| compound | space group | system | expt. | functional | remark | ω_max(Γ) [cm⁻¹] |
|---|---|---|---|---|---|---|
| AgNiAl3 | P3m1 | - | - | SevenNet-0 (machine-learned potential) | without LO-TO splitting | 343 |
| GaAs | F-43m | constrained to the GaP lattice | unstrained GaAs (F-43m): highest zone-centre phonon = 268.2 cm⁻¹ (far-infrared ellipsometry) | DFT-PBEsol | without LO-TO splitting | 305 |
| LaIrSi3 | I4mm | -3% biaxial strain in the (001) plane, other dimensions held | - | DFT-PBEsol | without LO-TO splitting | 419 |
| ZrPtS2Se2 | P2/m | - | - | GFN1-xTB (tight binding) | doubtful: it relaxed to a cell whose proportions differ from the given one's by over 8%; without LO-TO splitting | 326 |
| antiperovskite Ca3PbO | Pm-3m | at 1 GPa | - | PET-OMAD-S (machine-learned potential) | without LO-TO splitting | 290 |
| YSeH | P-6m2 | uniaxial [11-20] strain of -2.4% | - | DFT-PBEsol | without LO-TO splitting | 1189 |
| ordered Mg0.5Cd0.5S0.5Se0.5 | R3m | uniaxial [0001] strain of -2.4% | - | DFT-PBEsol | without LO-TO splitting | 346 |
| LiCNS | P63mc | - | - | DFT-PBE | without LO-TO splitting | 2179 |
| delafossite YCuO2 | R-3m | - | - | DFT-PBEsol | without LO-TO splitting | 674 |
| TiTa2W2Cr | C2/m | - | - | SevenNet-l3i5 (machine-learned potential) | without LO-TO splitting | 314 |
| Ga2AlAs3 | Imm2 | +3% biaxial strain parallel to (001) | - | GFN1-xTB (tight binding) | without LO-TO splitting | 304 |
| ordered In0.2Ga0.8N | R3m | - | - | SevenNet-0 (machine-learned potential) | without LO-TO splitting | 663 |
| 2H-Ge | - | (0001) biaxial strain, ε∥ = +3.6%, ε⊥ = 0 | unstrained Ge (4-layer polytype, P63/mmc): highest zone-centre phonon = 299 cm⁻¹ (powder, Raman) | DFT-PBEsol | without LO-TO splitting | 277 |
| MgBrI | P3m1 | - | - | PBE+D3(BJ) | without LO-TO splitting | 279 |
| GaBP2 | P-4m2 | - | - | PBE+D3(BJ) | without LO-TO splitting | 678 |
| CsLiTe2 | P63/mmc | at 1.5 GPa | - | SevenNet-0+D3(BJ) (machine-learned potential) | doubtful: it relaxed to a cell whose proportions differ from the given one's by over 8%; without LO-TO splitting | 225 |
| SiCl3 | C2/m | +4.5% shear strain between [010] and [100] | - | r2SCAN+D3(BJ) | without LO-TO splitting | 620 |
| InTe | P63/mmc | uniaxial [11-20] strain of +1.6% | - | CHGNet 0.3.0+D3(BJ) (machine-learned potential) | without LO-TO splitting | 175 |
| LaMnCu2 | P4/mmm | - | - | PET-OMat-S (machine-learned potential) | not the ground state; without LO-TO splitting | 190 |
| TiO2 | P3221 | -0.8% biaxial strain in the (0001) plane | unstrained TiO2 (rutile, P42/mnm): highest zone-centre phonon = 826 cm⁻¹ (Raman) | Buckingham (force field) | without LO-TO splitting | 927 |
| Ge5Si | Imm2 | - | - | DFT (LDA) | without LO-TO splitting | 396 |
| InAg3O2 | R-3m | - | - | MACE-MPA-0 (machine-learned potential) | without LO-TO splitting | 424 |
| TiSiC2 | P63mc | at a pressure of 12 GPa | - | DFT-PBE | without LO-TO splitting | 831 |
| Pb2NbSnO6 | Pmm2 | - | - | MACE-MPA-0 (machine-learned potential) | without LO-TO splitting | 797 |